Simulation summary

Q: What does PBE+D3(BJ) give for a 2D sheet of monoclinic BiSb<sub>3</sub>Se<sub>4</sub>Te<sub>2</sub> (Pm) (1L)?
A: The ionisation energy is 5.51 eV.

Task: estimate the PBE result for beta-AlGaO3 (C2/m).
Answer: ρ 4.611 g cm⁻³, mean NN distance 1.820 Å, cell parameter a 12.28 Å, lattice parameter b 3.026 Å, unit cell dimension c 5.765 Å and angle β between the conventional lattice vectors a and c 103.3 degrees

Q: What does revPBE give for Ca substituting for Ba in cubic BaSnO3 (Pm-3m) (1 in 8)?
A: The calculated maximum bandgap in the neighbourhood of the Fermi energy is 1.071 eV and the calculated ε(lowest unoccupied) − ε(highest occupied) is 1.071 eV.
As measured, undoped BaSnO3 (cubic perovskite, Pm-3m) has a band gap of 3.17 eV (single crystal, 5 K, optical absorption).

Task: estimate the PET-MAD-S 1.6 (machine-learned potential) result for cubic Cu (Fm-3m).
Answer: bulk modulus 132 GPa
In experiments on it, the bulk modulus is 133 GPa (298 K).

Task: estimate the LDA result for As at the S position (As<sub>S</sub>) in trigonal In<sub>3</sub>GaSe<sub>3</sub>S (P3m1) (1/4 substitution) (remark: doubtful).
Answer: net spin magnetization integrated over the cell 0.470 μ_B and max. atomic spin moment m<sub>s</sub> 0.037 μ_B

Task: estimate the PBEsol result for a (010) film of CoCuSi2 (about 11 Å thick (on the ordered crystal's own axes), with Li for the outermost Cu).
Answer: vacuum work function 2.53 eV

Task: estimate the r²SCAN result for A15 Nb<sub>3</sub>Pt (remark: doubtful).
Answer: density of states within about 0.4 eV of the Fermi energy 0.972 states/eV per atom

Task: estimate the rev-vdW-DF2 result for rhombohedral GeSb<sub>2</sub>Se<sub>4</sub> (R3m) (remark: doubtful: the gap is so narrow that the bands may be inverted).
Answer: electron band mass 0.15 m₀

Q: What does PBE+D3(BJ) give for a film, in (001) orientation, of LuBi (about 12 Å thick, with antimony in place of the outermost bismuth)?
A: The calculated bandgap energy is 0.00 eV.

Q: What does PET-OMat-S (machine-learned potential) give for the (010) surface of monoclinic FeCo<sub>2</sub>Pt (C2/m) (3.9 Å thick)?
A: The surface energy per unit area is 2.22 J/m2.

Q: What does r²SCAN give for tetragonal Li<sub>2</sub>CdGeSe<sub>4</sub> (I-42m)?
A: The cell parameter a is 5.810 Å and the unit cell dimension c is 11.63 Å.

Task: estimate the LDA result for Ta2NbC3 (C2/m).
Answer: density of states within about 0.4 eV of the Fermi energy 0.324 states/eV per atom

Q: What does PBEsol give for As at the Se position (As<sub>Se</sub>) (site 1 of 2) in rhombohedral ordered PbS<sub>0.25</sub>Se<sub>0.75</sub> (R-3m) (1/12 substitution)?
A: The calculated ε(lowest unoccupied) − ε(highest occupied) is 0.000 eV.

Q: What does LAK give for monoclinic SnPbSi<sub>4</sub>C<sub>5</sub>Ge (Cm) (remark: doubtful: it includes the strain energy of another functional's geometry)?
A: The enthalpy of mixing ΔH<sub>mix</sub> from the Cm end members Sn<sub>2</sub>Si<sub>4</sub>C<sub>5</sub>Ge and Pb<sub>2</sub>Si<sub>4</sub>C<sub>5</sub>Ge is 4.942 meV per atom.

Q: What does PBE+D3(BJ) give for a sheet of Sb4S3Te3 (Cm) (2 layers) (remark: doubtful)?
A: The ionisation energy is 4.31 eV.

Task: estimate the rSCAN result for orthorhombic ordered PtGe<sub>0.5</sub>Si<sub>0.5</sub> (Pmn2<sub>1</sub>).
Answer: density of states within about 0.4 eV of the Fermi energy 0.231 states/eV per atom